We ran PBE on Hg$_3$STe$_2$ [#119] and found that its lowest zone-centre optic mode frequency (negative when imaginary) is 13.41 1/cm.

We ran PBE on HgLi$_2$O$_6$Si$_2$ [#148] (remark: doubtful) and found that its c-axis lattice parameter is 17.87 Å.

We ran PBE on Pb3P2As4I4 [P3m1] and found that its enthalpy of formation is 0.13 eV atom⁻¹.

We ran MACE-MPA-0 (machine-learned potential) on 1T-hafnium diselenide [#164] (remark: doubtful: it includes the strain energy of another functional's geometry) and found that its enthalpy of formation is -1.33 eV atom⁻¹.

When FeCoPtNi [Pmmm] (+0.75% biaxial strain in the (001) plane) is calculated with WC, the magnetization M is 1.41 μB per atom. In experiments on unstrained Fe0.25Co0.25Ni0.25Pt0.25 (alloy, Fm-3m), the saturation moment per atom is 1.464 μB (magnetization isotherm at 50 K).

When MnFePt6 [P4/mmm] (+0.8% biaxial strain in the (100) plane) is calculated with PBE, the magnetization M is 1.10 μB per atom.

We ran PET-MAD-S 1.6 (machine-learned potential) on rutile tin dioxide (remark: without LO-TO splitting) and found that its highest Γ-point phonon frequency is 760 1/cm. As measured, it has a highest zone-centre phonon of 782 cm⁻¹ (rutile, single crystal, B2g, Raman active).

When K$_2$Mn$_3$O$_6$Rb$_2$ [#12] is calculated with PBE+U, the highest spin moment of any atom is 3.710 μB.

When Co$_3$Ta [#221] (on the lattice of FeCo3) is calculated with PET-OMat-S (machine-learned potential), the longitudinal wave speed c$_L$ in a polycrystal is 6.513 km s⁻¹, the v$_t$ (polycrystal) is 3.497 km s⁻¹ and the Debye temperature (elastic) is 521.8 K.

When a nanosheet of PtSe$_4$Sn (+2.25% biaxial strain in its plane) is calculated with PBEsol, the average nearest-neighbor distance ⟨d$_{NN}$⟩ is 2.554 Å, the thickness d from the bottommost to the topmost atom is 2.925 Å, the distance from platinum to the closest atom in its first coordination shell is 2.517 Å and the longest Pt bond length in the first coordination shell is 2.527 Å.

We ran r2SCAN on Pb$_2$SeSnTe$_2$ [#44] and found that its longest Sn bond length in the first coordination shell is 3.185 Å.

When MoO$_{10}$V$_2$W [#81] (+2% uniaxial strain along [100], other dimensions held) is calculated with r2SCAN, the highest spin moment of any atom is 0.983 μB, the energy relative to the unstrained structure is 1.622 meV atom⁻¹ and the uniaxial tensile stress (negative in compression) is 2.321 GPa.